Simulation summary

With DFT-r2SCAN, we obtain for Ag3Ge in Pmmn a V/N of 17.4 Å³/atom.
Calculations on La₄Al₂O in I4/mmm with DFT-r2SCAN yield a V/N of 28.9 Å³/atom.
With DFT-r2SCAN, we obtain for In2CoNiSn2 in R3m (-0.8% biaxial strain in the (11-20) plane) a V/N of 19.3 Å³/atom.
With GFN1-xTB (tight binding), we obtain for B5AlN4P2 in R3 (-1% biaxial strain in the (0001) plane) a V/N of 9.1 Å³/atom.
Calculations on Cd2SiGeP3Bi in P1 with PET-MAD-S 1.6+D3(BJ) (machine-learned potential) yield a V/N of 23.9 Å³/atom.
With DFT-r2SCAN, we obtain for InGa₃P₂Sb₂ in Cc a V/N of 25.8 Å³/atom.
Calculations on InAl₃As₄ in Fmmm with DFT-PBEsol yield a V/N of 19.4 Å³/atom.
With DFT-HSE06, we obtain for Pb6SiSe8 in F-43m a V/N of 40.0 Å³/atom.
Calculations on WCo₂ in C2/m (at 12 GPa) with DFT-HSE06 yield a V/N of 11.3 Å³/atom.
Calculations on ThTlLiSe3 in Cmcm with MACE-MPA-0 (machine-learned potential) yield a V/N of 29.0 Å³/atom.
Experimentally, unstrained KAlO2 (Pbca) has a volume of 14.35 Å³/atom (diffraction). Calculations on KAlO₂ in Pbca ((001) biaxial strain, ε = +0.8%) with r²SCAN+rVV10 yield a V/N of 14.2 Å³/atom.
With WC, we obtain for half-Heusler ScNiSb in F-43m a V/N of 18.3 Å³/atom.
Calculations on Ta₄W₅ in P-3m1 with PET-OMAD-S (machine-learned potential) yield a V/N of 16.5 Å³/atom.
With MACE-MPA-0 (machine-learned potential), we obtain for Mn₂Co₃Al in P-3m1 a V/N of 11.7 Å³/atom.
Calculations on Cd₇STe₆ in R3m ((0001) biaxial strain, ε = -0.5%) with DFT-r2SCAN yield a V/N of 33.6 Å³/atom.
With DFT-PBEsol, we obtain for BaYCo₄P₄ in P4/mmm (at 3 GPa) a V/N of 14.8 Å³/atom.
With DFT-r2SCAN, we obtain for FeCo₇ in Pmmm a V/N of 10.9 Å³/atom.
With DFT-HSE06, we obtain for MgGa₂O₄ in Cmce a V/N of 10.9 Å³/atom.
Calculations on Kr in P6₃/mmc with PBEsol+D3(BJ) yield a V/N of 45.4 Å³/atom.
With MEAM (force field), we obtain for TiNi₂Al in Fm-3m ((001) biaxial strain, ε = -1.6%) a V/N of 12.1 Å³/atom.
As measured, unstrained Cr2N (P-31m) has a volume of 9.97 Å³/atom (diffraction). Calculations on β-Cr2N in P-31m (+3% uniaxial strain along [1-100]) with DFT-r2SCAN yield a V/N of 9.7 Å³/atom.
With DFT-PBEsol, we obtain for SrIr₂O₆ in P-31m (remark: doubtful) a V/N of 13.9 Å³/atom.
Calculations on InGaPAs in Pmm2 ((001) biaxial strain, ε = -0.8%) with DFT-r2SCAN yield a V/N of 24.0 Å³/atom.
Experiment gives RbH (Fm-3m) a volume of 27.50 Å³/atom (diffraction). With r²SCAN+rVV10, we obtain for rock-salt RbH a V/N of 26.4 Å³/atom.